DFT results

r²SCAN predicts that CaLaCuSi3 in Fmmm has an interband ε2 (3 eV) of 14 and an interband ε2 (5 eV) of 8.8.

r²SCAN gives PdPtCuGa in Pmmm, #47 a quadrupole coupling size (Cu) of 18.1 MHz, a highest NQR line (Cu) of 9.14 MHz, a field gradient Vzz (Ga) of 1.91 ×10²¹ V/m², a field gradient's asymmetry (Ga) of 0.17, a quadrupole coupling size (Ga) of 7.88 MHz and a highest NQR line (Ga) of 3.96 MHz.

r²SCAN gives Ta5Ga3B in P63/mcm, #193 an electrons per atom (filled shells, B 2p) of 2.5 and a band centre from the Fermi level (filled shells, B 2p) of -3.62 eV.

r²SCAN predicts that Ti2PdPtCu2Ga2 in P-4m2, #115 has a reflectance (450 nm) of 43 %, a reflectance (550 nm) of 44 %, a reflectance (633 nm) of 47 % and a reflectance (650 nm) of 48 %.

r²SCAN gives omega-phase zirconium a volume of 23.1 Å³/atom. In experiments on Zr (Im-3m), the volume is 23.72 Å³/atom (diffraction).

r2SCAN+rVV10 gives SrCa2PuTe4 in P2/m, #10 a magnetic moment of 0.74 μB/atom.

r²SCAN gives InS2BrO8 in C2/m a hole mass (at 3° from [101]) of 1.7 m_e and a hole mass (along b) of 5.0 m_e.

r²SCAN predicts that Y2Au6Ga in P-3m1, #164 has a unscreened plasma energy of free electrons of 4.76 eV, a least unscreened plasma energy over polarisations of 4.23 eV, a lowest plasmon of 11.30 eV, a plasmonic quality −ε1/ε2 at 633 nm of 0.84, a sunlight absorbed by an opaque piece of 29 % and a daylight through a 10 nm film of 29 %.

r²SCAN gives LaRuAs2 in I4/mmm, #139 an elastic constant (C11) of 185 GPa, an elastic constant (C12) of 49.7 GPa, an elastic constant (C13) of 66.6 GPa, an elastic constant (C33) of 147 GPa, an elastic constant (C44) of 55.8 GPa and an elastic constant (C66) of 62.5 GPa.

r²SCAN predicts that SrCo2P2N in I4/mmm, #139 has a magnetic moment of 0.09 μB/atom.

r2SCAN+U gives Bi3MnO7 in Pm, #6 a mean Bader basin volume (Bi) of 17.3 Å³, a mean Bader basin volume (Mn) of 7.0 Å³ and a mean Bader basin volume (O) of 13.3 Å³.

r2SCAN+rVV10 predicts that ordered Ba0.5Ca0.5Se in P4/nmm, #129 has a mean Bader basin volume (Ba) of 26.8 Å³, a mean Bader basin volume (Ca) of 15.2 Å³ and a mean Bader basin volume (Se) of 41.7 Å³.

r2SCAN+rVV10 predicts that Ag7SnTe6 in R3, #146 has a theoretical band gap with spin-orbit coupling of 0.00 eV.

r²SCAN gives Rh4PtGa5 in P4/mmm, #123 a volume of 13.8 Å³/atom.

r²SCAN gives ZrMn4Pt15 in P4/mmm a states at the Fermi level of 0.70 per eV per atom.

r2SCAN shifted to the HSE06 gap predicts that Na2MgScF7 in Imma, #74 has an onset of direct absorption at 1 per μm of 8.85 eV, a theoretical onset above band gap of 0.18 eV, an onset of direct absorption at 10 per μm of 9.53 eV, a direct absorption at 589 nm of 0.00 per μm and an efficiency of an ideal solar cell 0.5 μm thick by direct absorption of 0.0 %.

r2SCAN+U gives orthorhombic CuTa2O6 in Pmmm a nearest neighbours (Ta–O) of 1.92 Å and a nearest neighbours (Cu–O) of 1.97 Å.

r2SCAN+rVV10 predicts that C13H23N3O3 in P1 has a nearest neighbours (H–N) of 1.02 Å, a nearest neighbours (C–H) of 1.09 Å, a nearest neighbours (C–O) of 1.23 Å, a nearest neighbours (C–N) of 1.33 Å and a nearest neighbours (C–C) of 1.52 Å.

r2SCAN+U predicts that MgMnAsO6 in P-31c has a site moments (Mn) of 2.53 μB and a site moments (O) of -0.14 μB.

r2SCAN+U+rVV10 gives NaSn2VBr8 in P2/m, #10 a distance to the next valence band of its spin of 0.17 eV.

r²SCAN predicts that MgRh2P in Pnma, #62 has a states at the Fermi level per eV per atom of its element (Rh 4d) of 0.43 and a states at the Fermi level per eV per atom of its element (P 3p) of 0.23.

r2SCAN+rVV10 gives K2CePaS4 in P2/m, #10 a sizes of spin moments (with spin-orbit coupling, Ce) of 1.02 μB and a sizes of spin moments (with spin-orbit coupling, Pa) of 1.11 μB.

r²SCAN predicts that the 99Ru Mössbauer spectrum of YRuGe2 in P21/m has an isomer shift against Ru metal (Ru) of -0.36 mm/s, a quadrupole coupling (Ru) of -0.33 mm/s, a field gradient Vzz (Ru) of -4.24 ×10²¹ V/m² and a field gradient's asymmetry (Ru) of 0.31.

r²SCAN predicts that Ti6TaCo5 in Immm, #71 has a volume of 13.9 Å³/atom.

r²SCAN predicts that Ca2IrPdSn4 in Amm2, #38 has a states at the Fermi level of 0.37 per eV per atom.

r2SCAN+U gives FeTi4(PO4)6 in P-1, #2 an elastic constant (C44) of 66.3 GPa, an elastic constant (C55) of 60.7 GPa, an elastic constant (C66) of 55.2 GPa, an elastic constant (C14) of -1.6 GPa, an elastic constant (C15) of -10.6 GPa and an elastic constant (C16) of -10.6 GPa.

r²SCAN gives SrPd2Ge2 in P4/nmm, #129 a theoretical band gap of 0.00 eV. Experiment gives SrPd2Ge2 (ThCr2Si2 type, I4/mmm) a band gap of 0 eV (a metal, no gap).

r2SCAN+U shifted to the HSE06 gap predicts that ZnNiVO4 in C2221, #20 has a refractive index at 589 nm (along a) of 2.37, a refractive index at 589 nm (along b) of 2.22 and a refractive index at 589 nm (along c) of 2.21.

r²SCAN predicts that HfSb in Cmcm, #63 has a colour CIELAB (L*) of 75, a colour CIELAB (a*) of 1, a colour CIELAB (b*) of 2 and a colour CIELAB (C*) of 2.

GW (G0W0@r2SCAN) predicts that Ag3SnP7 in P21/m has a theoretical band gap of 0.98 eV.

r²SCAN predicts that MgPt7Sb2 in I4/mmm, #139 has a plasma frequency of 5.35 eV, a rms Fermi velocity of 6.68 ×10⁵ m/s, a resistivity times mean free path of 12.2 ×10⁻¹⁶ Ω m², a lowest plasma frequency of 5.25 eV, a highest plasma frequency of 5.55 eV and a resistivity times mean free path along best axis of 11.3 ×10⁻¹⁶ Ω m².

r²SCAN gives CaYAuSi3 in Fmmm, #69 a mean Bader charge (Ca) of 1.41 e, a mean Bader charge (Y) of 1.69 e, a mean Bader charge (Au) of -1.60 e and a mean Bader charge (Si) of -0.50 e.